{"formula": "Y₂CO", "sg": "R3̄m, no. 166", "case": "chlorine substitutional on oxygen (Cl_O), sublattice concentration 1/7", "xc": "LDA", "remark": "doubtful: the average over energy may be far from the value at the Fermi level itself, and can even change the other way", "electronic DOS in a window of about ±0.4 eV centered on the Fermi energy [states/eV per atom]": 0.116}
{"formula": "TaPtS2Se2", "sg": "P-3m1", "xc": "PBE", "electronic DOS in a window of about ±0.4 eV centered on the Fermi energy [states/eV per atom]": 0.307}
{"formula": "VNbO4", "sg": "Imm2", "case": "N substituting for O (next to 1 Nb and 1 V), 25% N", "xc": "r²SCAN", "electronic DOS in a window of about ±0.4 eV centered on the Fermi energy [states/eV per atom]": 0.129, "spin polarization around the Fermi energy [%]": 96.75, "total spin magnetic moment of the cell [μ_B]": 1, "largest atomic spin magnetic moment [μ_B]": 0.703}
{"formula": "O3-NaFeO₂", "xc": "LDA", "remark": "not the ground state", "electronic DOS in a window of about ±0.4 eV centered on the Fermi energy [states/eV per atom]": 0.394, "spin polarization around the Fermi energy [%]": -2.11, "largest atomic spin magnetic moment [μ_B]": 4.118, "experiment": "NaFeO2 (β, Pna21): ordered moment 4.2 μB (for Fe, 290 K)"}
{"formula": "Sc₂Al", "sg": "P6₃/mmc, no. 194", "case": "germanium substitutional on aluminum (Ge_Al), sublattice concentration 1/12", "xc": "PBE", "remark": "doubtful", "electronic DOS in a window of about ±0.4 eV centered on the Fermi energy [states/eV per atom]": 1.081}
{"formula": "Hf4CN3", "sg": "Pm-3m", "xc": "PBEsol", "electronic DOS in a window of about ±0.4 eV centered on the Fermi energy [states/eV per atom]": 0.260}
{"formula": "ordered Zr₀.₅Ti₀.₅H", "sg": "Pmmm, no. 47", "case": "tungsten substitutional on titanium (W_Ti), sublattice concentration 1/8", "xc": "PBEsol", "electronic DOS in a window of about ±0.4 eV centered on the Fermi energy [states/eV per atom]": 0.583}
{"formula": "TiN", "sg": "P6₃/mmc, no. 194", "case": "oxygen substitutional on nitrogen (O_N), sublattice concentration 1/18", "xc": "r²SCAN", "electronic DOS in a window of about ±0.4 eV centered on the Fermi energy [states/eV per atom]": 0.385}
{"formula": "TaMoC2", "sg": "P-6m2", "case": "O substituting for C, 1 in 24", "xc": "LDA", "electronic DOS in a window of about ±0.4 eV centered on the Fermi energy [states/eV per atom]": 0.454}
{"formula": "Mn3Sn", "sg": "P63/mmc", "xc": "PBE", "electronic DOS in a window of about ±0.4 eV centered on the Fermi energy [states/eV per atom]": 1.032, "spin polarization around the Fermi energy [%]": 23.52, "largest atomic spin magnetic moment [μ_B]": 1.669, "experiment": "ordered moment 3 μB (for Mn, by neutron diffraction)"}
{"formula": "Fe2Co3Ga", "sg": "P4/mmm", "xc": "PBEsol", "electronic DOS in a window of about ±0.4 eV centered on the Fermi energy [states/eV per atom]": 0.561, "spin polarization around the Fermi energy [%]": -32.22, "largest atomic spin magnetic moment [μ_B]": 2.823}
{"formula": "Hf₈C₅", "sg": "R3̄m, no. 166", "case": "oxygen substitutional on carbon (O_C) (site 3 of 3), sublattice concentration 1/10", "xc": "r²SCAN", "electronic DOS in a window of about ±0.4 eV centered on the Fermi energy [states/eV per atom]": 0.349}
{"formula": "NbWMo₂S₈", "sg": "Pmm2, no. 25", "case": "neutral antisite niobium on the molybdenum sublattice (Nb_Mo) (site 1 of 2), supercell size: 24 atoms", "xc": "r2SCAN+rVV10", "remark": "doubtful", "electronic DOS in a window of about ±0.4 eV centered on the Fermi energy [states/eV per atom]": 0.342}
{"formula": "ordered Sn₀.₂₅Si₀.₂₅Ge₀.₅", "sg": "R3m, no. 160", "xc": "LAK", "electronic DOS in a window of about ±0.4 eV centered on the Fermi energy [states/eV per atom]": 0.023}
{"formula": "ThCu2Si2", "sg": "I4/mmm", "case": "neutral Cu vacancy, 25-atom cell", "xc": "PBEsol", "electronic DOS in a window of about ±0.4 eV centered on the Fermi energy [states/eV per atom]": 0.308}
{"formula": "TaWMoS6", "sg": "P3m1", "xc": "rVV10", "electronic DOS in a window of about ±0.4 eV centered on the Fermi energy [states/eV per atom]": 0.249}
{"formula": "Ti₃TaNbRu₅", "sg": "Pm, no. 6", "xc": "BLYP", "electronic DOS in a window of about ±0.4 eV centered on the Fermi energy [states/eV per atom]": 0.850, "enthalpy of mixing ΔH_mix from the P2/m end members Ti₃Nb₂Ru₅ and Ti₃Ta₂Ru₅ [meV/atom]": 1.089}
{"formula": "Mo₃VS₇Se", "sg": "Cm, no. 8", "case": "neutral sulfur vacancy defect (Va_S) (site 4 of 7), supercell size: 24 atoms", "xc": "LDA", "electronic DOS in a window of about ±0.4 eV centered on the Fermi energy [states/eV per atom]": 0.346}
{"formula": "Sn₆C₅Ge", "sg": "P3m1, no. 156", "case": "arsenic substitutional on carbon (As_C) (site 5 of 5), sublattice concentration 1/15", "xc": "r2SCAN+rVV10", "electronic DOS in a window of about ±0.4 eV centered on the Fermi energy [states/eV per atom]": 0.209}
{"formula": "Ti₂NbVO₈", "sg": "C222, no. 21", "xc": "PBE", "electronic DOS in a window of about ±0.4 eV centered on the Fermi energy [states/eV per atom]": 0.380, "spin polarization around the Fermi energy [%]": 78.06, "largest atomic spin magnetic moment [μ_B]": 1.240}
{"formula": "Co3NiSi8", "sg": "Pm-3m", "xc": "PBE", "electronic DOS in a window of about ±0.4 eV centered on the Fermi energy [states/eV per atom]": 0.267}
{"formula": "Ru₂Si", "sg": "Pnma, no. 62", "case": "neutral antisite ruthenium on the silicon sublattice (Ru_Si), supercell size: 24 atoms", "xc": "PBEsol", "electronic DOS in a window of about ±0.4 eV centered on the Fermi energy [states/eV per atom]": 0.732}
{"formula": "Ce", "sg": "Fm3̄m, no. 225", "case": "neutral lattice vacancy (Vac_Ce), supercell size: 27 atoms", "xc": "PBEsol", "electronic DOS in a window of about ±0.4 eV centered on the Fermi energy [states/eV per atom]": 2.863}
{"formula": "ordered NbAs₀.₅P₀.₅", "sg": "Imm2, no. 44", "case": "tellurium substitutional on phosphorus (Te_P), sublattice concentration 1/9", "xc": "PBE", "remark": "doubtful: the average over energy may be far from the value at the Fermi level itself, and can even change the other way", "electronic DOS in a window of about ±0.4 eV centered on the Fermi energy [states/eV per atom]": 0.296}